Computed values

r²SCAN gives Cs3Ba4(CO3)3F5 (P63mc) (remark: has imaginary modes; without LO-TO splitting) a highest phonon wavenumber at q = 0 (without LO–TO splitting) of 1450 cm-1. r2SCAN+U predicts that Cs2VO(P2O7) (Pnma) (remark: without LO-TO splitting) has a highest phonon wavenumber at q = 0 (without LO–TO splitting) of 1254 cm-1. r²SCAN gives the silver gold oxide Ag3AuO2 (R-3m) (remark: without LO-TO splitting) a highest phonon wavenumber at q = 0 (without LO–TO splitting) of 551 cm-1. r²SCAN predicts that the magnesium zinc sulfide MgZnS2 (Pmc21) (remark: without LO-TO splitting) has a highest phonon wavenumber at q = 0 (without LO–TO splitting) of 356 cm-1. r2SCAN+rVV10 predicts that the silver scandium aluminum selenide Ag2ScAlSe4 (Pmn21) (remark: without LO-TO splitting) has a highest phonon wavenumber at q = 0 (without LO–TO splitting) of 364 cm-1. r2SCAN+U gives the magnesium iron tantalum oxide Mg2FeTa2O8 (C2/c) (remark: without LO-TO splitting) a highest phonon wavenumber at q = 0 (without LO–TO splitting) of 852 cm-1. Experiment gives K2PdBr4 (P4/mmm) a highest zone-centre phonon of 254 cm⁻¹ (powder, far-infrared spectrum). r2SCAN+rVV10 predicts that potassium tetrabromopalladate(II) (P4/mmm) (remark: without LO-TO splitting) has a highest phonon wavenumber at q = 0 (without LO–TO splitting) of 250 cm-1. r²SCAN predicts that the manganese zirconium selenide MnZrSe3 (C2/m) (remark: without LO-TO splitting) has a highest phonon wavenumber at q = 0 (without LO–TO splitting) of 229 cm-1. r²SCAN gives the strontium vanadium nitride Sr3VN3 (Cmcm) (remark: without LO-TO splitting) a highest phonon wavenumber at q = 0 (without LO–TO splitting) of 753 cm-1. In experiments on CuS (hexagonal covellite, P63/mmc), the highest zone-centre phonon is 474.6 cm⁻¹ (powder, nanostructure, Raman spectroscopy). r²SCAN predicts that orthorhombic copper(II) sulfide (Cmcm) (remark: without LO-TO splitting) has a highest phonon wavenumber at q = 0 (without LO–TO splitting) of 450 cm-1. r²SCAN gives LaCu2AlS4 (I222) (remark: has imaginary modes; without LO-TO splitting) a highest phonon wavenumber at q = 0 (without LO–TO splitting) of 452 cm-1. r²SCAN gives CaLa2TiO6 (P21/c) (remark: without LO-TO splitting) a highest phonon wavenumber at q = 0 (without LO–TO splitting) of 672 cm-1. r²SCAN gives Cu3MnSe4 (I-42m) (remark: without LO-TO splitting) a highest phonon wavenumber at q = 0 (without LO–TO splitting) of 248 cm-1. r²SCAN gives BaNbO2(AsO4) (P21/c) (remark: without LO-TO splitting) a highest phonon wavenumber at q = 0 (without LO–TO splitting) of 909 cm-1. r2SCAN+rVV10 predicts that K4(CO3)2·3H2O (C2/c) (remark: without LO-TO splitting) has a highest phonon wavenumber at q = 0 (without LO–TO splitting) of 3353 cm-1. r2SCAN+rVV10 gives strontium arsenide (P-3m1) (remark: without LO-TO splitting) a highest phonon wavenumber at q = 0 (without LO–TO splitting) of 166 cm-1. r²SCAN predicts that the barium silver chromium selenide BaAgCrSe3 (P21/m) (remark: without LO-TO splitting) has a highest phonon wavenumber at q = 0 (without LO–TO splitting) of 248 cm-1. In the lab, GdVO4 (I41/amd) shows a highest zone-centre phonon of 884 cm⁻¹ (Raman). r²SCAN predicts that GdVO4 (I41/amd) (remark: without LO-TO splitting) has a highest phonon wavenumber at q = 0 (without LO–TO splitting) of 905 cm-1. r²SCAN gives the hafnium zirconium nitride Hf2ZrN2 (R-3m) (remark: without LO-TO splitting) a highest phonon wavenumber at q = 0 (without LO–TO splitting) of 497 cm-1. r2SCAN+U gives NiPtHfO6 (P42nm) (remark: without LO-TO splitting) a highest phonon wavenumber at q = 0 (without LO–TO splitting) of 775 cm-1. r2SCAN+rVV10 gives BaZnGeSe4 (Ama2) (remark: without LO-TO splitting) a highest phonon wavenumber at q = 0 (without LO–TO splitting) of 298 cm-1. r²SCAN predicts that Pd3Si (Pnma) (remark: without LO-TO splitting) has a highest phonon wavenumber at q = 0 (without LO–TO splitting) of 390 cm-1. r2SCAN+rVV10 gives Ag3SbSe2S2 (C2) (remark: without LO-TO splitting) a highest phonon wavenumber at q = 0 (without LO–TO splitting) of 340 cm-1. r2SCAN+rVV10 gives the rubidium cadmium bromide Rb4CdBr6 (R-3c) (remark: without LO-TO splitting) a highest phonon wavenumber at q = 0 (without LO–TO splitting) of 138 cm-1.